formula & space group & case & method & result & observed \\
\hline
Cd$_{2}$Se$_{3}$Zn & I4/mmm & - & rev-vdW-DF2 & ρ 6.653 g/cc; mean nearest-neighbor separation 2.732 Å; a-axis lattice constant 3.968 Å; unit cell dimension c 16.71 Å; average distance from the Cd site to its 6 nearest neighbors 2.818 Å & - \\
CaH4ZnO4 & - & sheet, +0.5% biaxial strain in its plane & PBE & CBM depth below vacuum 1.5 eV & - \\
CaO$_{6}$PbTi$_{2}$ & P4/mmm & under 8 GPa pressure & LDA & volume 11 Å3/atom & - \\
cubic strontium titanate & - & - & PBE0 & calculated energy band gap 4.0 eV & band gap 3.1 eV (perovskite, indirect) \\
lutetium niobate (LuNbO$_{4}$) & P$\bar{4}$m2 & - & PBE & calculated direct band gap 1.996 eV & - \\
Ge$_{3}$Si$_{7}$ & Imm2 & (001) in-plane biaxial strain of +1.5% & Tersoff (force field) & volume 21 Å3/atom & - \\
Ag$_{2}$Sn$_{3}$ & P$\bar{3}$m1 & - & LDA & DOS within ~0.2 eV of E$_{F}$ 0.450 states/eV per atom & - \\
HfZrO4 & C2/c & - & rev-vdW-DF2 & energy relative to the ordered Pmmn structure -1.650 meV/atom & - \\
periclase (magnesium oxide) & - & - & RPBE+D3 & conduction-band effective mass 0.35 m₀ & - \\
zinc-blende aluminum antimonide & - & - & GW (G₀W₀@PBE) & calculated direct band gap 2.015 eV & smallest direct gap 2.22 eV \\
FeIr & R$\bar{3}$m & (0001) in-plane biaxial strain of +1.5% & PBEsol & calculated energy band gap 0.0 eV & - \\
Pb$_{3}$Se$_{2}$SnTe$_{2}$ & Pm & - & rVV10 & ρ 7.208 g/cc; mean nearest-neighbor separation 3.071 Å; a-axis lattice constant 4.608 Å; length of lattice vector b 4.518 Å; unit cell dimension c 12.76 Å; β angle of the conventional unit cell 90.64 deg & - \\
CoW$_{5}$ & Cmmm & under 7.5 GPa pressure & RPBE & DOS within ~0.2 eV of E$_{F}$ 0.825 states/eV per atom; degree of spin polarisation around E$_{F}$ -12.90 %; maximum local spin moment 1.504 μ_B & - \\
AlCoIrTi & P4mm & lattice parameters set to TiCoNiAl values & vdW-DF-cx & DOS within ~0.2 eV of E$_{F}$ 0.595 states/eV per atom; mean Fermi speed 2.673 10⁵ m/s & - \\
cubic perovskite calcium stannate & - & - & LDA & volume 13 Å3/atom & volume 10.97 Å³/atom (diffraction) \\
germanium dioxide (GeO$_{2}$) & C2/m & - & HSE03 & calculated direct band gap 3.100 eV & GeO2 (rutile, P42/mnm): band gap 4.68 eV \\